First-principles data

rigid-ion Morse (force field) predicts that B1 magnesia (+1% isotropic strain within the (111) plane) has a volume of 9.7 Å³ per atom. Measurements on unstrained MgO (Fm-3m) find a volume of 9.34 Å³/atom (300 K, diffraction). GGA-PBE gives Nb in Im-3m a volume of 18.2 Å³ per atom. When it is measured, the volume is 18.07 Å³/atom (diffraction). MEAM (force field) predicts that rock-salt titanium monocarbide in Fm-3m, no. 225 (+1.6% isotropic strain within the (001) plane) has a volume of 11.1 Å³ per atom. In experiments on unstrained TiC (Fm-3m), the volume is 10.13 Å³/atom (diffraction). SevenNet-0+D3(BJ) (machine-learned potential) gives strontium nitride hydride (Sr$_{2}$NH) in R-3m, no. 166 a volume of 19.1 Å³ per atom. GGA-PBEsol gives α-GeTe in R3m a volume of 26.2 Å³ per atom. Experiment gives GeTe (Fm-3m) a volume of 27.16 Å³/atom (diffraction). GGA-PBEsol predicts that antifluorite Na2S in Fm-3m (-2% biaxial strain in the (001) plane) has a volume of 22.2 Å³ per atom. When unstrained Na2S (Fm-3m) is measured, the volume is 23.39 Å³/atom (diffraction). PET-OMat-S (machine-learned potential) gives rhombohedral Al4C3 in R-3m (+2.25% uniaxial strain along [0001]) a volume of 11.9 Å³ per atom. Experimentally, unstrained Al4C3 (R-3m) has a volume of 11.42 Å³/atom (diffraction). GGA-PBEsol predicts that hexagonal close-packed zinc (+1.5% isotropic strain within the (11-20) plane) has a volume of 14.6 Å³ per atom. Measurements on unstrained Zn (P63/mmc) find a volume of 15.21 Å³/atom (diffraction). r²SCAN predicts that titanium orthosilicate (TiSiO$_{4}$) in F-43m, no. 216 (remark: doubtful: the cell's symmetry or starting geometry may have kept it from a lower structure) has a volume of 20.5 Å³ per atom. r²SCAN gives B11 TiAg in P4/nmm, no. 129 a volume of 17.1 Å³ per atom. Measurements on TiAg (P4/mmm) find a volume of 17.17 Å³/atom (diffraction). PET-OMAD-S (machine-learned potential) predicts that calcite CaCO3 in R-3c (-1.5% uniaxial strain along [0001]) has a volume of 12.1 Å³ per atom. Measurements on unstrained CaCO3 (R-3c) find a volume of 12.25 Å³/atom (diffraction). rigid-ion Morse (force field) gives ordered Mg$_{0.5}$Zn$_{0.5}$O in P3m1, no. 156 (-1.5% isotropic strain within the (0001) plane) a volume of 11.7 Å³ per atom. PET-OMat-S (machine-learned potential) predicts that hexagonal close-packed thallium metal (at 2 GPa) has a volume of 29.4 Å³ per atom. When Tl (P63/mmc) at ambient pressure is measured, the volume is 28.57 Å³/atom (297 K, diffraction). PET-OMAD-S (machine-learned potential) predicts that zinc-blende AlP in F-43m (+0.8% biaxial strain in the (110) plane) has a volume of 20.7 Å³ per atom. GFN1-xTB (tight binding) predicts that zinc-blende indium(III) phosphide in F-43m, no. 216 (uniaxially strained by +3% along [001]) has a volume of 26.8 Å³ per atom. In experiments on unstrained InP (F-43m), the volume is 25.41 Å³/atom (diffraction). GGA-PBEsol predicts that K$_{4}$ZnAs$_{2}$ in R-3m, no. 166 (+2% isotropic strain within the (0001) plane) has a volume of 36.8 Å³ per atom. In experiments on unstrained K4ZnAs2 (R-3m), the volume is 36.67 Å³/atom (293 K, diffraction). rev-vdW-DF2 predicts that LiMg$_{2}$P$_{2}$ in I4/mmm, no. 139 has a volume of 19.7 Å³ per atom. PET-OMAD-S (machine-learned potential) predicts that LiH in Fm-3m has a volume of 7.8 Å³ per atom. In experiments on LiH (Fm-3m), the volume is 8.45 Å³/atom (diffraction). GFN1-xTB (tight binding) predicts that omega-titanium (uniaxially strained by -0.5% along [1-100]) has a volume of 18.2 Å³ per atom. In the lab, unstrained Ti (P63/mmc) shows a volume of 17.66 Å³/atom (diffraction). GGA-PBEsol gives Mg$_{2}$AgPdSb$_{2}$ in P-4m2, no. 115 a volume of 21.5 Å³ per atom. GGA-PBEsol predicts that wurtzite zinc(II) selenide in P6$_{3}$mc, no. 186 has a volume of 22.3 Å³ per atom. Experiment gives it a volume of 22.39 Å³/atom (diffraction). SevenNet-0 (machine-learned potential) predicts that fcc platinum has a volume of 15.8 Å³ per atom. Experimentally, Pt (Fm-3m) has a volume of 15.09 Å³/atom (diffraction). optB88-vdW predicts that Na$_{2}$Au in I4/mcm, no. 140 has a volume of 25.2 Å³ per atom. In experiments on it, the volume is 25.31 Å³/atom (diffraction). LDA predicts that In$_{2}$BPAs$_{2}$ in I-4m2, no. 119 has a volume of 21.3 Å³ per atom.